HSE06 gives wurtzite zinc telluride [P6₃mc] (ε = +1.5% along [112̄0], all other strain components zero) a theoretical Eg^dir of 2.162 eV. In the lab, ZnTe (P63mc) shows a band gap of 2.3 eV (nanostructure, micro-photoluminescence of single nanowires at room temperature).
WC predicts that YAuTe₂ [R3̄m] has a theoretical Eg^dir of 1.190 eV.
MS-B86bl predicts that monoclinic gallium oxide (-4.5% isotropic strain within the (001) plane) has a theoretical Eg^dir of 2.956 eV. In the lab, unstrained Ga2O3 (β, C2/m) shows a smallest direct gap of 4.9 eV (ARPES).
HSEsol predicts that TiGeO₄ [I4̄m2] (+1.2% isotropic strain within the (001) plane) has a theoretical Eg^dir of 4.160 eV.